{"compound": "Zn₄Ga₂O₇", "space_group": "P6₃/mmc", "system": "+1.5% uniaxial strain along [11-20]", "method": "PBE0@PBE", "computed smallest direct gap [eV]": 3.546}
{"compound": "anatase HfO2", "space_group": "I41/amd", "system": "+2.4% shear strain between [110] and [001]", "method": "GGA-PBE", "computed smallest direct gap [eV]": 4.889, "measured": "unstrained HfO2 (monoclinic, P21/c): smallest direct gap 5.61 eV (powder, 300 K, diffuse reflectance)"}
{"compound": "GeSnO3", "space_group": "Amm2", "system": "at 5 GPa", "method": "HSEsol", "computed smallest direct gap [eV]": 4.274}
{"compound": "cubic Li₃Sb", "method": "B3LYP", "computed smallest direct gap [eV]": 3.479, "measured": "Li3Sb (Fm-3m): smallest direct gap 3.1 eV (film, optical)"}
{"compound": "α-Si₃N₄", "system": "at 1.5 GPa", "method": "GFN1-xTB (tight binding)", "computed smallest direct gap [eV]": 4.854, "measured": "Si3N4 (P31c) at ambient pressure: optical gap 5.6 eV (powder, diffuse reflectance edge)"}
{"compound": "ordered In₁.₅Al₀.₅O₃", "space_group": "R3", "method": "rSCAN", "computed smallest direct gap [eV]": 2.240}
{"compound": "ordered Ga₀.₅Al₀.₅N", "space_group": "Cm", "method": "r²SCANh", "computed smallest direct gap [eV]": 3.957}
{"compound": "Na₂La₂Ti₃O₁₀", "space_group": "I4/mmm", "method": "HSE", "computed smallest direct gap [eV]": 3.762, "measured": "band gap 3.5 eV (powder)"}
{"compound": "thiospinel ZnCo₂S₄", "method": "RPBE", "computed smallest direct gap [eV]": 0.721}
{"compound": "orthorhombic LaScO₃", "space_group": "Pnma", "method": "GGA-PBEsol", "computed smallest direct gap [eV]": 3.935, "measured": "band gap 6.0 eV (onset of optical conductivity)"}
{"compound": "ordered Sn₀.₅Ge₀.₅Se₀.₂₅S₀.₅Te₀.₂₅", "space_group": "Pm", "method": "GW (G0W0 from PBE)", "computed smallest direct gap [eV]": 0.861}
{"compound": "Cs₂AgSbCl₆ double perovskite", "system": "+3.6% shear strain between [110] and [001]", "method": "BLYP", "computed smallest direct gap [eV]": 2.323}
{"compound": "ordered Sc₀.₅Ga₀.₅N", "space_group": "P3m1", "method": "HSE", "computed smallest direct gap [eV]": 3.298}
{"compound": "Cu₃VO₄", "space_group": "I4̄2m", "system": "at 6 GPa", "method": "GGA-PBEsol", "remark": "doubtful: the gap is so narrow that the bands may be crossed or inverted", "computed smallest direct gap [eV]": 0.220, "measured": "Cu3VO4 (I-42m): optical gap 1.17 eV (roughly, at an unstated temperature, by diffuse reflectance, on a powder)"}
{"compound": "WS₂", "space_group": "P6₃/mmc", "system": "at 1 GPa", "method": "r²SCAN", "computed smallest direct gap [eV]": 1.985, "measured": "WS2 (P63/mmc) at ambient pressure: smallest direct gap 1.97 eV (spectroscopic ellipsometry)"}
{"compound": "Mg₃CdZn₂Te₆", "space_group": "P3m1", "method": "HSE06@PBE", "computed smallest direct gap [eV]": 1.959}
{"compound": "Cd₂ZnTe₃", "space_group": "Cm", "method": "HSE06@PBE", "computed smallest direct gap [eV]": 1.309}
{"compound": "ordered Ga₀.₇₅Al₀.₂₅Te₀.₁₂₅Se₀.₈₇₅", "space_group": "P3m1", "system": "+1% biaxial strain in the (10-10) plane, other dimensions held", "method": "HSE06@PBE", "computed smallest direct gap [eV]": 1.241}
{"compound": "zinc-blende CdS", "method": "GW (G0W0 from PBEsol)", "computed smallest direct gap [eV]": 1.823, "measured": "band gap 2.42 eV (sphalerite, 298 K)"}
{"compound": "NbVO5", "space_group": "Cm", "method": "HSE", "computed smallest direct gap [eV]": 3.397}
{"compound": "GeSi2O6", "space_group": "C222", "system": "-2% biaxial strain in the (100) plane", "method": "GGA-PBEsol", "computed smallest direct gap [eV]": 4.622}
{"compound": "Na₂O", "space_group": "Fm3̄m", "method": "GGA-PBEsol", "computed smallest direct gap [eV]": 1.951}
{"compound": "hexagonal InGaO3", "space_group": "P63/mmc", "system": "+2% biaxial strain in the (0001) plane", "method": "HSE06@PBE", "computed smallest direct gap [eV]": 3.204, "measured": "unstrained InGaO3 (β-Ga2O3 type, C2/m): band gap 3.3 eV (approximate)"}
{"compound": "Ga₂O₃", "space_group": "R3̄", "system": "on the lattice of Al2O3", "method": "GGA-PBEsol", "computed smallest direct gap [eV]": 4.004, "measured": "unstrained Ga2O3 (β, C2/m): smallest direct gap 4.9 eV (ARPES)"}